Computed values

According to r2SCAN, KBiHf₂O₆ (space group Fm3̄m, cubic) has a volume of 13.8 Å³ per atom. At the LDA level, zinc-blende GaSb (space group F-43m) shows a volume of 27.6 Å³ per atom. At the LDA level, open-framework elemental silicon (Si24) (space group Cmcm, orthorhombic) shows a volume of 21.2 Å³ per atom. When Si (Fd-3m) is measured, the volume is 20.02 Å³/atom (298 K, diffraction). At the PBE level, ZnInAl (space group P4mm) shows a volume of 20.8 Å³ per atom. According to PBE, ScTi3N4 (space group Pm-3m) has a volume of 10.0 Å³ per atom. According to PET-MAD-S 1.6+D3(BJ) (machine-learned potential), PbSiP₂ (space group R3m, rhombohedral) (-1.6% equibiaxial strain in (0001)) has a volume of 25.8 Å³ per atom. At the PET-OMat-S (machine-learned potential) level, Fe5NiSnGe (space group Amm2) shows a volume of 12.9 Å³ per atom. According to RPBE, GeSn5 (space group P3m1) has a volume of 36.2 Å³ per atom. According to MACE-MPA-0 (machine-learned potential), In₃GaAl₂N₆ (space group Cm, monoclinic) (+1.2% equibiaxial strain in (001)) has a volume of 13.5 Å³ per atom. According to MACE-MPA-0 (machine-learned potential), magnesium metastannate (space group Pm3̄m, cubic) has a volume of 13.0 Å³ per atom. At the r²SCAN+D3(BJ) level, ordered Mg₀.₂₅Cd₀.₂₅Zn₀.₅O (space group Amm2, orthorhombic) (uniaxially strained by +0.75% along [010]) shows a volume of 13.4 Å³ per atom. At the r2SCAN level, BaFeO₃ (space group Pm3̄m, cubic) (FM) shows a volume of 12.2 Å³ per atom. In experiments on BaFeO3 (R3m), the volume is 13.08 Å³/atom (293 K, diffraction). At the RPBE level, Cd3PBi (space group Cmme) shows a volume of 28.3 Å³ per atom. At the PBEsol level, Co₄NiIrCu₂ (space group P2/m, monoclinic) shows a volume of 11.2 Å³ per atom. According to PBE, bismuth iron oxide (space group R3c, rhombohedral) (+1% equibiaxial strain in (0001)) (remark: not the ground state; doubtful) has a volume of 12.6 Å³ per atom. In the lab, unstrained BiFeO3 (R3c) shows a volume of 12.40 Å³/atom (10 K, diffraction). According to PBEsol, ordered Ga₀.₇₅Al₀.₂₅N (space group P3m1, trigonal) has a volume of 11.2 Å³ per atom.